{"formula": "In₇GaSe₄S₄", "sg": "P3m1", "case": "+0.75% uniaxial strain along [0001]", "xc": "PET-OMat-S+D3(BJ) (machine-learned potential)", "mean atomic volume [Å^3/atom]": 27}
{"formula": "TiPt₂S₆", "sg": "R3̄", "case": "at 6 GPa", "xc": "GFN1-xTB (tight binding)", "remark": "doubtful: it relaxed to a cell whose proportions differ from the given one's by over 8%", "mean atomic volume [Å^3/atom]": 15}
{"formula": "AgCuAl₂Te₄", "sg": "I4̄", "xc": "AM05", "theoretical E_g [eV]": 1.2}
{"formula": "ZrV₄Se₁₀", "sg": "P3̄m1", "xc": "HSE06", "remark": "doubtful: it includes the strain energy of another functional's geometry", "formation energy per atom [eV atom⁻¹]": -1.0}
{"formula": "silver indium telluride", "sg": "Pmc2₁", "xc": "evGW0@r2SCAN", "median photon energy of the optical transitions [eV]": 4.040}
{"formula": "Pt₈Al", "sg": "I4/mmm", "xc": "GFN1-xTB (tight binding)", "mean atomic volume [Å^3/atom]": 16}
{"formula": "Ca2SnO4", "sg": "Pbam", "case": "+3% biaxial strain in the (010) plane, other dimensions held", "xc": "HSEsol", "theoretical direct band gap [eV]": 4.071, "observed": "unstrained Ca2SnO4 (Pbam): band gap = 5.05 eV"}
{"formula": "LaNi₂Ge", "sg": "Cmcm", "case": "-0.8% biaxial strain in the (001) plane", "xc": "r²SCAN", "lattice parameter a [Å]": 4.049, "unit-cell parameter b [Å]": 17.21, "length of lattice vector c [Å]": 4.078, "crystallographic density D_x [g/cm^3]": 7.688, "mean distance to the closest neighbouring atom [Å]": 2.547, "min. Ge–1NN distance [Å]": 2.351}
{"formula": "Ag₇Cu₃", "sg": "C2/m", "xc": "PBEsol", "theoretical E_g [eV]": 0.0}
{"formula": "CdSn₂Te₃", "sg": "I4/mmm", "xc": "vdW-DF2", "remark": "doubtful: it includes the strain energy of another functional's geometry", "formation energy per atom [eV atom⁻¹]": -0.2}
{"formula": "MgB₂GeO₆", "sg": "R3̄", "case": "at 4 GPa", "xc": "PBEsol", "mean atomic volume [Å^3/atom]": 9}
{"formula": "TaWRh4Ni2", "sg": "P1", "xc": "HSE06", "theoretical E_g [eV]": 0.0}
{"formula": "FeAg₁₂In₃", "sg": "P4/mmm", "xc": "MACE-MPA-0 (machine-learned potential)", "remark": "without LO-TO splitting", "ω_max(Γ) [cm⁻¹]": 159}
{"formula": "lanthanum fluoride selenide", "sg": "P6₃/mmc", "case": "+2% biaxial strain in the (0001) plane", "xc": "HSE06@PBE", "theoretical direct band gap [eV]": 2.723, "observed": "unstrained LaSeF (P63/mmc): band gap = 2.81 eV (powder, diffuse reflectance)"}
{"formula": "Mg₂Sc₂O₅", "sg": "P6₃/mmc", "case": "-4.5% uniaxial strain along [1-100]", "xc": "r2SCANh", "theoretical direct band gap [eV]": 4.777}
{"formula": "Hf2NbS5Te", "sg": "P3m1", "xc": "rVV10", "mean atomic volume [Å^3/atom]": 23}